DFT results

We ran hybrid DFT (HSE06) on Cd2HgS2Te [Imm2] (+1.5% biaxial strain in the (010) plane) and found that its calculated Eg is 0.90 eV.
We ran DFT (LDA) on hexagonal Ti6AgGe [#187] and found that its calculated Eg is 0.00 eV.
We ran hybrid DFT (HSE06) on cubic Hg3Te2Cl2 [#199] and found that its calculated Eg is 2.87 eV. In experiments on it, the band gap is 2.63 eV (295 K, absorption edge).
We ran DD-RSH-CAM on trigonal CsPdO6I [#149] and found that its calculated Eg is 5.24 eV.
We ran DFT-PBEsol on cubic Rb2NaRhF6 [#225] and found that its calculated Eg is 1.91 eV.
We ran AM05 on rhombohedral InGa4P2Bi3 [#160] and found that its calculated Eg is 0.00 eV.
We ran HSE03+SOC on orthorhombic TiW6Ga [#38] and found that its calculated Eg is 0.00 eV.
When monoclinic W4SeTe7 [#8] is calculated with hybrid DFT (HSE06), the calculated Eg is 1.21 eV.
We ran GW (G0W0@r2SCAN) on monoclinic MgHg2Zn3S6 [#8] and found that its calculated Eg is 2.25 eV.
When orthorhombic CsRb3H4Po4 [#44] is calculated with GAM, the calculated Eg is 0.00 eV.
When rhombohedral InB3P4 [#160] (at 10 GPa) is calculated with HSE12, the calculated Eg is 0.00 eV.
We ran MS-PBEl on rhombohedral Ca2FeAgO6 [#148] and found that its calculated Eg is 0.00 eV.
When monoclinic Hf2ZrVN2 [#6] is calculated with PBEsol+DMFT, the calculated Eg is 0.00 eV.
When rhombohedral Au3InSnBi [#146] (+5.4% shear strain between [11-20] and [1-100]) is calculated with TM, the calculated Eg is 0.00 eV.
When trigonal Cd4Se3Te [#156] is calculated with TASK, the calculated Eg is 1.40 eV.
When Tl2NaIrF6 [Fm-3m] is calculated with WC, the calculated Eg is 1.45 eV.
We ran HISS+SOC on Ba2MnH7 [Cm] and found that its calculated Eg is 3.59 eV.
We ran rev-vdW-DF2 on trigonal SrH2CdO2Cl2 [#156] and found that its calculated Eg is 3.03 eV.
When cubic MgPdAgIn [#216] is calculated with DFT (LDA), the calculated Eg is 0.00 eV.
We ran DD-PBE0 on tetragonal FrRb2TaO4 [#121] (-2% biaxial strain in the (001) plane) and found that its calculated Eg is 6.60 eV.
We ran HSE06@PBE on cubic Cs2LiBiCl6 [#225] (on the lattice of Cs2LiYCl6) and found that its calculated Eg is 4.51 eV.
When Mg2Hg4Se3S3 [P1] is calculated with optB86b-vdW, the calculated Eg is 0.23 eV.
We ran HSEsol on tetragonal MgCo2Al3 [#123] (on the lattice of MgRu2Al3) and found that its calculated Eg is 0.00 eV.
We ran r2SCAN+D3(BJ)+SOC on orthorhombic Hg4S3Te [#38] (on the lattice of Cd4S3Te) and found that its calculated Eg is 0.00 eV.
When cubic V4Co4SiGe3 [#215] (at 16 GPa) is calculated with DFT-PBEsol, the calculated Eg is 0.63 eV.
We ran GW (G0W0@HSE06) on trigonal NaLiBe2Sb2 [#164] and found that its calculated Eg is 1.64 eV.
When trigonal HfZr3Ti2N6 [#164] is calculated with hybrid DFT (HSE06), the calculated Eg is 0.00 eV.
We ran hybrid DFT (HSE06) on zinc-blende cadmium selenide [#216] (-3% biaxial strain in the (110) plane) and found that its calculated Eg is 1.41 eV. Measurements on unstrained CdSe (sphalerite, F-43m) find a band gap of 1.7 eV (300 K, direct).
When rhombohedral InB4NAs4 [#160] (+1.2% biaxial strain in the (10-10) plane) is calculated with DFT (LDA) (remark: doubtful: the gap is so narrow that the bands may be crossed or inverted), the calculated Eg is 0.11 eV.
We ran rev-vdW-DF2 on monoclinic SrGa4O7 [#15] (-0.75% uniaxial strain along [010]) and found that its calculated Eg is 2.54 eV.
When monoclinic Cu2B2STe2Se [#5] is calculated with TPSSh, the calculated Eg is 1.51 eV.
When rhombohedral ScIn2AlN4 [#166] is calculated with hybrid DFT (HSE06), the calculated Eg is 2.92 eV.